Computed values

Q: What does HSEsol give for selenium disulfide (space group C2, monoclinic) (C2 configuration, 67% heteroatomic pairs)?
A: The computed band gap is 2.1 eV.

Q: What does GGA-PBEsol give for NiTi3 (space group R-3m, rhombohedral) (lattice parameters set to NiAl3 values)?
A: The computed band gap is 0.0 eV.

Q: What does HSE06@PBE give for Mg2SnSiN4 (space group I-4, tetragonal) (under biaxial strain of +2% in the (001) plane, other dimensions fixed)?
A: The computed band gap is 3.1 eV.

Measurements on unstrained Cd2Os2O7 (pyrochlore, Fd-3m) find a band gap of 0.08 eV (resistivity).
Q: What does r²SCAN give for Cd2Os2O7 (space group Fd-3m) (-1% uniaxial strain along [111])?
A: The computed band gap is 0.0 eV.